Calculated properties

DFT-r2SCAN run on BaPdSn6 [P4/mmm] finished: cell volume per atom = 29.1 Å³ per atom
DFT-r2SCAN run on trigonal F6GeK2 finished: cell volume per atom = 14.0 Å³ per atom; vs lab value: volume 14.13 Å³/atom (diffraction)
DFT-r2SCAN run on RhSr2Zn5 [I4mm] finished: cell volume per atom = 23.3 Å³ per atom
r2SCAN+U run on CsF6NiPd [C2] finished: cell volume per atom = 18.3 Å³ per atom
DFT-r2SCAN run on F12K2LiRh3 [R-3m] finished: cell volume per atom = 14.8 Å³ per atom
DFT-r2SCAN run on FeLaSi [Pnma] finished: cell volume per atom = 19.6 Å³ per atom
DFT-r2SCAN run on MgSc4Zn5 [P4/mmm] finished: cell volume per atom = 18.2 Å³ per atom
DFT-r2SCAN run on Ag2In [Cmcm] finished: cell volume per atom = 18.9 Å³ per atom
DFT-r2SCAN run on CuO8Pb2Pu [C2/m] finished: cell volume per atom = 13.9 Å³ per atom
DFT-r2SCAN run on As2Li2NaY [P-3m1] finished: cell volume per atom = 19.0 Å³ per atom
DFT-r2SCAN run on BaNi9P5 [P6_3/mmc] finished: cell volume per atom = 13.1 Å³ per atom
DFT-r2SCAN run on Al2Cu5 [Cccm] finished: cell volume per atom = 12.6 Å³ per atom
DFT-r2SCAN run on CsAmMo2O8 [Pccm] finished: cell volume per atom = 16.7 Å³ per atom
DFT-r2SCAN run on Li2MnPuSe4 [P2/m] finished: cell volume per atom = 21.8 Å³ per atom
DFT-r2SCAN run on Sc5Sn [Cmmm] finished: cell volume per atom = 23.7 Å³ per atom
DFT-r2SCAN run on HfRuTi2 [Immm] finished: cell volume per atom = 17.0 Å³ per atom